First-principles data

ordered NaMg0.5Cd0.5As (space group P-4m2, #115); PET-OMAD-S (machine-learned potential); polycrystalline shear modulus in the Voigt-Reuss-Hill approximation 18.83 GPa; Hill-averaged Young's modulus 47.81 GPa; C11 75.30 GPa; C12 11.44 GPa; C13 18.92 GPa; C33 62.30 GPa
PdPb2 (space group I4/mcm, #140), in the unit cell of PdIn2; HSE06; lowest optical phonon frequency at Γ (imaginary shown as negative) 65.38 1/cm
Pb2Fe2OS2F2 (space group I4/mmm, #139); PBEsol; lowest optical phonon frequency at Γ (imaginary shown as negative) 40.66 1/cm
hcp Lu; r2SCAN; lowest optical phonon frequency at Γ (imaginary shown as negative) 68.92 1/cm; phonon-limited basal-plane resistivity at 300 K 73.10 μΩ cm; ρc (phonon-limited, 300 K) 31.24 μΩ cm; λep 0.653; electron mean free path (EMFP) at 300 K 2.290 nm [expt.: resistivity = 76.6 μΩ cm (in the basal plane, 295 K, handbook value), resistivity = 34.7 μΩ cm (along c, 295 K, handbook value), electron–phonon coupling constant = 0.31]
CuAl3P2Se2 (space group P-4m2); r2SCAN; incompressibility 80 GPa
CrAl2 (space group P6/mmm, #191); HSE06; mean density of states in a window of roughly ±0.2 eV centred on EF 0.389 states/eV per atom; mean Fermi speed 3.088 10⁵ m/s
MgIn2Se4 (space group I-4, #82); LDA; ΔEf -0.70 eV atom⁻¹
Ge3Si5 (space group R3m), +0.8% uniaxial strain along [0001]; HSE12s; average volume per atom 21.1 Å^3/atom
Lu6Pb3O2 (space group I4/mmm, #139); MACE-MPA-0 (machine-learned potential) (remark: without LO-TO splitting); highest phonon wavenumber at q = 0 (without LO–TO splitting) 281 1/cm
RbPI6 (space group C2/m, #12); PBEsol; mean density of states in a window of roughly ±0.2 eV centred on EF 0.660 states/eV per atom
Ca2PdPtGa4Sn2 (space group Amm2, #38); PBEsol; longitudinal sound velocity vl (polycrystalline) 3.770 km/s; vt (polycrystal) 1.771 km/s; elastic Debye temperature θD 215.7 K
Ta2TiC3 (space group I4/mmm); PBEsol; C33 694.2 GPa; C44 191.9 GPa; Poisson's ratio from the Hill-averaged bulk and shear moduli 0.210; longitudinal sound velocity vl (polycrystalline) 7.346 km/s; vt (polycrystal) 4.449 km/s; elastic Debye temperature θD 665.2 K
Mn2FeGa (space group F-43m, #216); r2SCAN; mean density of states in a window of roughly ±0.2 eV centred on EF 0.656 states/eV per atom; mean Fermi speed 2.327 10⁵ m/s; degree of spin polarisation around EF 34.44 %; largest local magnetic moment (spin contribution) 3.318 μ_B
BeHgZnS3 (space group Imm2, #44), ε_biax = +1.5% in the (100) plane; r2SCAN; maximum first-shell bond length around mercury 2.557 Å; (100) out-of-plane strain -1.124 %
Na2LiInBr2Cl4 (space group P1), +1.6% uniaxial strain along [100]; PBEsol; static dielectric constant 6.8
SnPt3S8 (space group C2/m, #12); OFR2; average electron effective mass 0.43 m₀
YSc2InN4 (space group P4mm, #99), ε_biax = +2.25% in the (001) plane; MS0; E(ε) − E(0) 10.30 meV per atom; mean in-plane normal stress in the tension-positive convention 7.060 GPa
AgGaO2 (space group C2/m, #12); PET-OMAD-S (machine-learned potential); elastic Debye temperature θD 367.6 K
AgCuHgSiTe4 (space group I-4); HSE06; average volume per atom 29.9 Å^3/atom
NbMn4Cd (space group F-43m), on the lattice of NbMn4In; LDA; mean density of states in a window of roughly ±0.2 eV centred on EF 1.480 states/eV per atom; degree of spin polarisation around EF 22.94 %; largest local magnetic moment (spin contribution) 0.300 μ_B
HfTi2AlC4 (space group Pmmm); r2SCAN; ΔEf -0.60 eV atom⁻¹
CsInBiH (space group P3m1, #156); PBEsol (remark: without LO-TO splitting); highest phonon wavenumber at q = 0 (without LO–TO splitting) 1383 1/cm
Ti2Se (space group P63/mmc); SevenNet-l3i5 (machine-learned potential); lowest optical phonon frequency at Γ (imaginary shown as negative) 84.86 1/cm
TaNb2WO6 (space group R3); HSE12; average volume per atom 11.1 Å^3/atom
ZnAlBO4 (space group I-4); LDA+U; average volume per atom 9.5 Å^3/atom
SrGeF6 (space group Fm-3m, #225); LDA (remark: doubtful: it includes the strain energy of another functional's geometry); ΔEf -3.29 eV atom⁻¹
Mg2HgZn3Te6 (space group P3m1); PBEsol; elastic Debye temperature θD 184.5 K
VFe (space group Pm-3m); BLYP (remark: doubtful); average volume per atom 12.6 Å^3/atom [expt.: volume = 12.32 Å³/atom (diffraction)]
ordered Hf0.5Zr0.5Au (space group P4mm, #99); rev-vdW-DF2; ΔEf -0.61 eV atom⁻¹
CrAu3 (space group Pm-3m); PBEsol; elastic Debye temperature θD 166.7 K
ordered Sn0.5Ge0.5 (space group Cm, #8); HSE06; ΔEf 0.26 eV atom⁻¹
Ti4Ni3 (space group P6/mmm, #191); PBEsol; C33 279.5 GPa; C44 59.63 GPa; Poisson's ratio from the Hill-averaged bulk and shear moduli 0.285; longitudinal sound velocity vl (polycrystalline) 6.563 km/s; vt (polycrystal) 3.598 km/s; elastic Debye temperature θD 504.2 K